Simulation summary

crystal & space group & system & method & theoretical smallest valence-to-conduction band gap at the same k-point [eV] & lab value \\
\hline
SrTiO3 & P4mm & at 10 GPa & r2SCANh & 3.514 & SrTiO3 (cubic perovskite, Pm-3m) at ambient pressure: smallest direct gap 3.75 eV \\
anatase TiO2 & I41/amd & -3% biaxial strain in the (100) plane & GGA-PBE & 2.504 & unstrained TiO2 (anatase, I41/amd): smallest direct gap 3.5 eV \\
Ga6AlP3As4 & R3m & uniaxial [11-20] strain of -3% & r²SCAN & 1.284 & - \\
ordered Ba0.5Sr0.5Hf0.5Ti0.5O3 & F-43m & - & HSE & 3.983 & - \\
Al5GaWO12 & P1 & - & GGA-PBE & 3.094 & - \\
cubic AlP & - & +1.12% shear, axes [110] and [001] & GW (G₀W₀@PBE) & 4.310 & unstrained AlP (F-43m): smallest direct gap 3.62 eV (experimental value from Madelung's handbook) \\
Sn3GeSi2 & P3m1 & - & HSE03 & 0.319 & - \\
Sc5InN6 & C2/m & - & r²SCAN & 1.624 & - \\
GaSnSbS4 & - & freestanding sheet & HSEsol & 1.166 & - \\
Ca2ZrSnO6 & Amm2 & - & HSE06@PBE & 4.978 & - \\
CsCu2Br3 & Cmcm & - & AM05 & 1.822 & optical gap 3.89 eV (powder, photoluminescence excitation peak at room temperature) \\
ordered GaP0.75Sb0.25 & Amm2 & - & GGA-PBE & 0.210 & - \\
BiCl3 & - & freestanding sheet, uniaxial strain ε_yy = -0.8%, y in-plane and ⊥ shortest lattice vector & DFT-LDA & 3.363 & - \\
2H-CuGaO2 & P63/mmc & +2% biaxial strain in the (0001) plane & HSEsol & 3.639 & CuGaO2 (Pna21): optical gap 1.47 eV (at an unstated temperature, by diffuse reflectance, on a powder) \\
YTaO4 & P-4m2 & at 8 GPa & r²SCAN & 3.308 & YTaO4 (C2/c) at ambient pressure: band gap 5.0 eV (transmittance) \\
T2-MgAl2C2 & P-3m1 & -0.8% biaxial strain in the (11-20) plane & WC & 2.888 & - \\